The (100) surface of Cr3Si (Pm-3n) was studied in DFT (r2SCAN), where its vacuum work function equals 4.12 eV. As measured, Cr3Si (phase not stated) has a work function of 3.23 eV (1400 K, thermionic emission).
Within DFT (r2SCAN), In$_2$Se$_2$S (I4$_1$md, No. 109) is found to have a calculated electronic band gap of 1.86 eV.
Within r2SCAN, for the best-conducting or the mean polarisation, Sc$_5$Pt$_2$Bi (I4/mcm, No. 140) (remark: above a zero of ε1 at 0.79 eV that is too damped to count) is found to have an energy of the lowest-lying plasmon mode for the most conducting or the mean polarization of 13.19 eV.
BaBe$_2$P$_2$ (I4/mmm, No. 139) was studied in r2SCAN+rVV10, where its density equals 4.02 g/cc, its E$_{hull}$ (compound itself excluded from the hull) equals -175 meV atom⁻¹ and its E$_{coh}$ equals 4.30 eV per atom.
SnV$_4$O$_{12}$ (C2/c, No. 15) was studied in r2SCAN+rVV10, where its net magnetization equals 0.00 μB/atom.
Within DFT (r2SCAN), HfTi$_4$Bi$_4$ (I4/m, No. 87) is found to have a smallest principal plasma frequency of 1.34 eV, a largest principal plasma frequency of 3.55 eV, a plasma frequency along the a axis of 1.34 eV, an unscreened plasma frequency along b of 1.34 eV, an ω$_p$ (E ∥ c) of 3.55 eV and an rms Fermi velocity of 3.13 10⁵ m/s.
Within DFT (r2SCAN), Na$_3$AlF$_6$ (sodium hexafluoroaluminate) (P2$_1$/c, No. 14) is found to have a shear modulus of 32 GPa and an elastic modulus of 82 GPa. As measured, it has a shear modulus of 27 GPa (polycrystal, 99.5% dense, resonance frequency and static compression) and a Young's modulus of 68 GPa (polycrystal, 99.5% dense, resonance frequency and static compression).
Within B3LYP, Si$_2$Se (Cmcm, No. 63) is found to have a calculated electronic band gap of 1.31 eV.
Tl$_2$ZnSnTe$_4$ (I-42m, No. 121) was studied in r2SCAN+rVV10, where its density equals 7.26 g/cc, its E$_{hull}$ (compound itself excluded from the hull) equals -3 meV atom⁻¹ and its E$_{coh}$ equals 2.86 eV per atom.
Sc$_4$NiIr$_2$ (I4/mmm, No. 139) (spin-orbit: if heavy) was studied in Eliashberg theory (on r2SCAN's linear response, with PBEsol's spin-orbit correction), where its T$_c$ from the isotropic Eliashberg equations using r2SCAN with any SOC correction applied equals 0.0 K, its anisotropic Migdal–Eliashberg critical temperature T$_c$ (r²SCAN, SOC-corrected where applicable) equals 0.0 K, its λ$_{ep}$ equals 0.27, its logarithmically averaged phonon energy ħω_log equals 17.0 meV, its Sommerfeld coefficient γ (r2SCAN, SOC-corrected where applicable) equals 14.26 mJ/(mol K²) and its product λ⟨ω²⟩ of EPC constant and mean square phonon frequency in r2SCAN, with any SOC correction equals 117 meV².
Within r2SCAN+rVV10, the (001) surface of NdPdBi2 (P4/nmm) is found to have a surface energy per unit area of 0.82 J/m2.
Within DFT (r2SCAN), NdAu₆Si₂ (P4/mmm, No. 123) (remark: 4f levels left out) is found to have a calculated electronic band gap of 0.00 eV.
Within hybrid DFT (HSE06), ordered KAlTe$_{1.5}$S$_{0.5}$ (C2, No. 5) is found to have a calculated lowest direct bandgap of 3.38 eV.
Within hybrid DFT (HSE06), Sr$_2$LaTa$_3$O$_{11}$ (Immm, No. 71) is found to have a calculated lowest direct bandgap of 4.72 eV, a calculated E$_{gap}$ with SO coupling of 4.55 eV, a density of 7.04 g/cc and an E$_{hull}$ (compound itself excluded from the hull) of 19 meV atom⁻¹.
Cu$_2$NiSiO$_5$ (C2/m, No. 12) (temperature: 300, grain: 20, mass of: Cu, mass: 24.0) was studied in Boltzmann equation in the hybrid HSE06, with Cu's mass set to 24 (remark: without scattering by spins), where its lattice thermal conductivity along the b axis at 300 K from the Boltzmann transport equation in HSE06 with the atomic mass of one element changed equals 5.66 W/m·K, its HSE06 phonon thermal conductivity in the c direction at 300 K from the Boltzmann transport equation with the mass of one atomic species changed equals 8.42 W/m·K and its HSE06 mean phonon thermal conductivity κ$_{ph}$ from the Boltzmann transport equation for 20 nm grains at 300 K with the mass of one atomic species altered equals 2.63 W/m·K.
Within r2SCAN+rVV10, Ba2YInSe5 (Cmc21) is found to have a wavenumber of the softest optical phonon of 38 1/cm and a highest phonon frequency at Γ with the non-analytical term correction of 250 1/cm.
ilmenite-type zinc metastannate was studied in hybrid DFT (HSE06), where its calculated lowest direct bandgap equals 3.44 eV. Experimentally, ZnSnO3 (R-3) has a band gap of 3.7 eV (powder, optical absorption).
AuCd$_3$ (P6$_3$cm, No. 185) was studied in DFT (r2SCAN), where its formation energy from the elements equals -0.17 eV per atom.
Within hybrid DFT (HSE06), Mg$_2$SbN$_3$ (C2/m, No. 12) (temperature: 300, grain: 50) is found to have a largest principal value of the lattice thermal conductivity tensor at 300 K (HSE06, phonon BTE) of 15.33 W/m·K, an average isotopically pure lattice thermal conductivity at 300 K (BTE, HSE06) of 14.71 W/m·K, a relative contribution of four-phonon processes to the scattering of heat-carrying modes at 300 K, from the Boltzmann transport equation with HSE06 of 3.9 %, a mean free path above which phonons carry half of the heat at 300 K (Boltzmann transport, HSE06) of 88.0 nm, a 300 K lattice thermal conductivity (LTC) along a from the Peierls–Boltzmann equation using HSE06 of 15.33 W/m·K and a b-axis lattice thermal conductivity at 300 K (HSE06, phonon BTE) of 15.04 W/m·K.
Within DFT (r2SCAN), A15 V3Pt (Pm-3n) is found to have a density of 10.48 g/cc, an E$_{hull}$ (compound itself excluded from the hull) of -22 meV atom⁻¹, an E$_{coh}$ of 5.42 eV per atom and a N(E$_F$) of 1.03 per eV per atom.
Zr$_5$N$_6$ (C2/m, No. 12) was studied in DFT (r2SCAN), where its bulk modulus K equals 219 GPa.
Ag2BeGeS4 (I-4) was studied in a photodiode's simulation (drift-diffusion, with HSE06's gap and carriers and r2SCAN's spectrum), where its efficiency-bandwidth product equals 0.00 GHz.
Within G0W0@r2SCAN, Y$_5$Ge$_2$Sb$_2$ (Cmce, No. 64) is found to have a G0W0 quasiparticle lifetime of electrons 2 eV above the Fermi level of 4.3 fs, a single-shot GW inelastic MFP of excited electrons at 2 eV of 1.3 nm, a single-shot GW inelastic MFP of excited electrons at 5 eV of 0.3 nm, a τ$_h$ at 2 eV (G₀W₀) of 7.8 fs and a hole IMFP at 2 eV (G0W0) of 1.2 nm.
Within Boltzmann equation in r2SCAN+rVV10, chalcopyrite ZnSnP2 (I-42d) (temperature: 300, grain: 1) is found to have an average lattice thermal conductivity at 300 K from the Boltzmann transport equation with r2SCAN of 40.35 W/m·K, a smallest eigenvalue of the κ$_L$ tensor at 300 K (r2SCAN-BTE) of 39.92 W/m·K, a r2SCAN Boltzmann-transport lattice thermal conductivity anisotropy (highest/lowest direction) at 300 K of 1.03, a mean relative phonon linewidth at 300 K (BTE, r2SCAN) of 0.34 %, an off-diagonal share of the lattice thermal conductivity at 300 K from r2SCAN Boltzmann transport of 0.43 % and an isotropically averaged lattice contribution to the thermal conductivity at 300 K for a crystallite size of 1 nm (Boltzmann equation, r2SCAN functional) of 0.597 W/m·K. Experiment gives ZnSnP2 (I-42d) a thermal conductivity of 4.2 W/(m K) (polycrystal, 300 K, flash thermal diffusivity).
MgSe$_3$O$_8$ (C2/c, No. 15) was studied in hybrid DFT (HSE06), where its net magnetization equals 0.00 μB/atom.
Within Boltzmann equation in r2SCAN+rVV10, half-Heusler ScNiBi is found to have an off-diagonal share of the lattice thermal conductivity at 300 K from r2SCAN Boltzmann transport of 0.30 %, a r2SCAN Boltzmann-transport lattice thermal conductivity anisotropy (highest/lowest direction) at 300 K of 1.00, a smallest eigenvalue of the κ$_L$ tensor at 300 K (r2SCAN-BTE) of 12.04 W/m·K, a mean relative phonon linewidth at 300 K (BTE, r2SCAN) of 0.49 % and an average lattice thermal conductivity at 300 K from the Boltzmann transport equation with r2SCAN of 12.04 W/m·K.
Within r2SCAN, intrinsic part, bands filled at 300 K, Ba$_4$Mg (C2/m, No. 12) (remark: without its moments) is found to have a spin-Hall conductivity (SHC) at the r²SCAN level of 308 ħ/e S/cm and a collinear spin Hall conductivity from r2SCAN with spins parallel to the spin current of 155 ħ/e S/cm.
zinc blende ZnSe was studied in DFT (r2SCAN), where its lattice thermal conductivity along the most conductive direction at 300 K (BTE, r2SCAN) equals 19.70 W/m·K.
PrNi$_2$Sn$_2$ (I4/mmm, No. 139) was studied in DFT (r2SCAN), where its density equals 8.06 g/cc, its E$_{hull}$ (compound itself excluded from the hull) equals 47 meV atom⁻¹ and its N(E$_F$) equals 0.69 per eV per atom.
Within r2SCAN+rVV10, half-Heusler TiFeSb is found to have a maximum on-site magnetic moment of 1.99 μB, a spontaneous magnetization of 0.22 T and a Fermi-level spin polarization magnitude of 84 %.
Within r2SCAN+rVV10, MgCdTeSe (R3m) is found to have a density of 4.69 g/cc, an E$_{hull}$ (compound itself excluded from the hull) of 72 meV atom⁻¹ and an E$_{coh}$ of 3.01 eV per atom.
Within hybrid DFT (HSE06), ordered Mg$_{0.5}$Hg$_{0.5}$Te (I-42d, No. 122) (temperature: 300) is found to have a largest principal value of the lattice thermal conductivity tensor at 300 K (HSE06, phonon BTE) of 1.20 W/m·K, an average isotopically pure lattice thermal conductivity at 300 K (BTE, HSE06) of 1.20 W/m·K, a relative contribution of four-phonon processes to the scattering of heat-carrying modes at 300 K, from the Boltzmann transport equation with HSE06 of 25.5 %, a mean free path above which phonons carry half of the heat at 300 K (Boltzmann transport, HSE06) of 95.4 nm, a 300 K lattice thermal conductivity (LTC) along a from the Peierls–Boltzmann equation using HSE06 of 1.19 W/m·K and a b-axis lattice thermal conductivity at 300 K (HSE06, phonon BTE) of 1.19 W/m·K.